First-principles data

| formula | symmetry | system | measured | method | remark | result |
|---|---|---|---|---|---|---|
| ZrHfZn | I4mm | on the lattice of ZrTiZn | - | r2SCAN | - | mean nearest-neighbour distance 2.809 Å; average distance from the Hf site to its 13 nearest neighbors 3.030 Å |
| AlCr6Ge | Pm-3 | - | - | HSE06 | - | computed band gap Eg 0.00 eV |
| Cu4IrTa | F-43m | - | - | LDA | - | heat of formation -0.15 eV/atom |
| PtZr2S2Se4 | P3m1 | - | - | HSE06 | - | computed band gap Eg 0.68 eV |
| cadmium telluride (CdTe) | - | uniaxially strained by +3% along [001], zero transverse strain | unstrained CdTe (cubic, F-43m): band gap 1.44 eV (direct) | PBEsol | - | computed band gap Eg 0.52 eV |
| Ti2VSe4Te2 | C2/m | - | - | r2SCAN+rVV10 | - | volume 23.4 Å3/atom |
| Sc2O2IBr | C2/m | - | - | rVV10 | - | volume 21.5 Å3/atom |
| NbHfC2 | P-6m2 | - | - | r2SCAN+SOC | - | density of electronic states g(E) within roughly 0.2 eV on either side of the Fermi level 0.262 states/eV per atom; average band velocity magnitude at EF 6.385 10⁵ m/s |
| Al3NiPtRh | P4mm | - | - | PET-OMAD-S (machine-learned potential) | - | volume 13.1 Å3/atom |
| KCsSbF6 | P3m1 | - | - | SevenNet-0 (machine-learned potential) | - | minimum optical phonon frequency ω_min at the Γ point (imaginary modes negative) -26.56 cm^-1 |
| Sc3Ru2Au | Cmmm | - | - | HSE06 | - | density of electronic states g(E) within roughly 0.2 eV on either side of the Fermi level 0.221 states/eV per atom |
| ScTaB4 | P6/mmm | on the lattice of ScVB4 | - | r2SCAN+SOC | - | density of electronic states g(E) within roughly 0.2 eV on either side of the Fermi level 0.136 states/eV per atom |
| TiZr2NbN2 | Amm2 | - | - | MS0 | - | density of electronic states g(E) within roughly 0.2 eV on either side of the Fermi level 0.445 states/eV per atom |
| Pt8Ir3Co | C2/m | - | - | MACE-MPA-0 (machine-learned potential) | - | bulk modulus B 281 GPa |
| CaH2CdO2Cl2 | P3m1 | - | - | r2SCAN+D4 | doubtful | hole effective mass mh* harmonically averaged over directions 1.879 m0 |
| Zn4HgSSe4 | R3m | -1% biaxial strain parallel to (10-10) | - | HSE06 | - | computed direct band gap 1.206 eV; E_strained − E_unstrained 1.594 meV atom⁻¹; avg. in-plane stress (+ = tension) -1.086 GPa |
| Ca3Sn2PbTe6 | C2/m | - | - | GW (G0W0@r2SCAN) | - | computed band gap Eg 0.74 eV |
| CuNa4KO2Se | P4/mmm | uniaxially strained by +3% along [001], zero transverse strain | - | HSEsol | - | computed direct band gap 2.684 eV |
| aluminum oxide (Al2O3) | Pnma | - | Al2O3 (corundum, R-3c): static permittivity 9.8 (substrate ceramic) | PBEsol | doubtful: the cells may differ in a second way, such as a distortion that only some of them made, so their differences needn't come from the stated change | static k value 6.6 |
| ZrGe2C3 | Imm2 | - | - | TASK | - | hole effective mass mh* harmonically averaged over directions 0.579 m0 |
| MgCa3O4 | Cmmm | +0.8% strain applied along the [001] axis | - | LDA | - | computed band gap Eg 3.75 eV |
| GaSc4YN6 | P-3m1 | - | - | r2SCAN | without LO-TO splitting | highest-frequency Γ mode without LO–TO splitting 661 cm^-1 |
| Cu2GeSSe2 | Cmc21 | +2.4% biaxial strain in the (010) plane, other dimensions held | - | B3LYP | - | computed band gap Eg 1.02 eV |
| SrBaKRbBr6 | R3 | constrained to the RbKBaSrI6 lattice | - | HSE06 | - | computed direct band gap 5.210 eV |
| hafnium digermanide (HfGe2) | Cmcm | +1% strain applied along the [001] axis | unstrained HfGe2 (Cmcm): band gap 0 eV (a metal, no gap) | HSE03+SOC | - | computed band gap Eg 0.00 eV |
| HgMg4O5 | I4/m | - | - | DD-RSH-CAM | - | computed direct band gap 4.517 eV |
| HfLiNO | Pmmn | - | - | PBEsol | doubtful: two programs disagree under PBEsol | static k value 33.4 |
| Ni4LaSi | Cmmm | - | - | HSE06 | - | computed band gap Eg 0.00 eV |
| Ga7P2As4Sb | R3m | - | - | r2SCAN | - | heat of formation -0.41 eV/atom |
| wolframite-type scandium niobate | P2/c | +3% biaxial strain in (001), no Poisson relaxation | ScNbO4 (P2/c): optical gap 4.8 eV (from a fit with excitons, not a Tauc plot, at room temperature, by diffuse reflectance, on a powder) | HSE06 | - | computed direct band gap 4.974 eV |
| ZrTi | P2_1/m | constrained to the TiTa lattice | - | LDA | doubtful | average band velocity magnitude at EF 2.515 10⁵ m/s |
| delafossite cuprous aluminate | R-3m | uniaxially strained by +2% along [0001], zero transverse strain | - | HSE06+BSE | - | lowest direct exciton binding energy 0.761 eV; excitation energy of the lowest-lying bright excitonic state 3.585 eV; n at 589 nm including e–h interaction 2.470 |